First-principles data

PBE+D3(BJ) run on AlBPSb (R3m) finished: volume = 19 Å3/atom
GGA-PBE run on Hf3ZrN4 (R-3m), +3% biaxial strain in the (10-10) plane, other dimensions held finished: mean density of states in a window of roughly ±0.2 eV centred on EF = 0.316 states/eV per atom, E(ε) − E(0) = 37.54 meV/atom, mean in-plane stress σ∥ (positive = tensile) = 16.01 GPa
GGA-PBE run on Ta2Nb3N5 (R-3m) finished: formation enthalpy = -0.9 eV per atom
GGA-PBE run on Li4CaB2O6 (Pnnm), +3% biaxial strain in the (100) plane, other dimensions held finished: electron band mass = 0.61 mₑ
DFT-LDA run on hexagonal gallium monotelluride finished: volume = 29 Å3/atom; vs expt.: GaTe (C2/m): volume = 29.94 Å³/atom (diffraction)
r²SCAN+D3(BJ) run on MgCdPI (P3m1) finished: volume = 31 Å3/atom
GGA-PBE run on B2 CoGa, +1.6% [111] uniaxial strain (remark: without LO-TO splitting) finished: highest phonon wavenumber at q = 0 (without LO–TO splitting) = 233 cm-1
PET-OMat-S (machine-learned potential) run on BaMnAsBi (I4/mmm) (remark: without LO-TO splitting) finished: highest phonon wavenumber at q = 0 (without LO–TO splitting) = 200 cm-1
GFN1-xTB (tight binding) run on ordered In₀.₅Ga₀.₅N (P3m1), +2% [112̄0] uniaxial strain finished: E(ε) − E(0) = 1.737 meV/atom, uniaxial stress (tension positive) = 2.043 GPa
GGA-PBEsol run on GdZnPb (P6₃/mmc) finished: magnetization M = 2.4 Bohr magnetons per atom
SevenNet-l3i5+D3(BJ) (machine-learned potential) run on Ga2NAs (P-4m2) (remark: doubtful: it relaxed to a cell whose proportions differ from the given one's by over 8%) finished: formation enthalpy = -0.1 eV per atom
GGA-PBE run on face-centered cubic palladium finished: calculated density = 11.56 g/cm³, mean distance to the closest neighbouring atom = 2.786 Å, lattice parameter a = 3.939 Å, average nearest-neighbor distance at the 12-coordinate Pd site = 2.786 Å; vs expt.: density = 12.02 g/cm³ (wrought metal), a = 3.89 Å (fcc, 298 K)